formula  space group  observed  method  B_0 [GPa]
Heusler SnPd₂Sc  No. 225  -  PET-OMAD-S (machine-learned potential)  128
minrecordite ZnCaC₂O₆  -  -  PET-OMAD-S (machine-learned potential)  97
CuInTe2  I-42d  bulk modulus 45.4 GPa (chalcopyrite)  GGA-PBEsol  51
tetragonal HgMgS₂  No. 115  -  PET-OMat-S (machine-learned potential)  52
hexagonal silicon carbide  No. 187  SiC (zinc blende (3C, beta), F-43m): bulk modulus 225 GPa (quoted earlier experiment)  GGA-PBEsol  200
Cd3HgS4  Cm  -  PET-OMAD-S (machine-learned potential)  60
rock-salt scandium nitride  -  bulk modulus 221 GPa (powder, synchrotron XRD in a diamond anvil cell to 53.9 GPa)  GGA-PBEsol  214
TiHfCN  P4/mmm  -  PET-OMAD-S (machine-learned potential)  253